Calculated properties

PBE+D3(BJ) gives gray As (R-3m) a mean atomic volume of 21 Å³/atom. Experiment gives it a volume of 21.52 Å³/atom (299 K, diffraction).

PET-OMAD-S (machine-learned potential) predicts that ordered K₀.₅Na₁.₅Ag₄S₃ (Cm) has a mean atomic volume of 20 Å³/atom.

r2SCAN gives ordered Mg₀.₅Zn₀.₅O (P4̄m2) a mean atomic volume of 12 Å³/atom.

PET-OMat-S (machine-learned potential) predicts that ordered Mg₀.₅CdZn₀.₅CoO₃ (Cm) has a mean atomic volume of 14 Å³/atom.

rev-vdW-DF2 gives NiClI (R3m) a mean atomic volume of 24 Å³/atom.

PBEsol predicts that PbCdSSe (R3m) has a mean atomic volume of 24 Å³/atom.

PBEsol predicts that Si₅CGe₄ (R3m) has a mean atomic volume of 19 Å³/atom.

SevenNet-0 (machine-learned potential) gives MoGeO₄ (Cmmm) (remark: not the ground state; doubtful: it relaxed to a cell whose proportions differ from the given one's by over 8%) a mean atomic volume of 11 Å³/atom.

PET-OMat-S (machine-learned potential) predicts that LiSc (P4/mmm) has a mean atomic volume of 22 Å³/atom.

PBE+D3(BJ) predicts that Ga₃Se₂S (Cm) has a mean atomic volume of 24 Å³/atom.

PET-OMat-S+D3(BJ) (machine-learned potential) gives 3R-molybdenum diselenide a mean atomic volume of 20 Å³/atom.

PBE+D3(BJ) predicts that ordered Mg₀.₅Zn₀.₂₅Hg₀.₂₅Se₀.₂₅Te₀.₇₅ (Pm) has a mean atomic volume of 30 Å³/atom.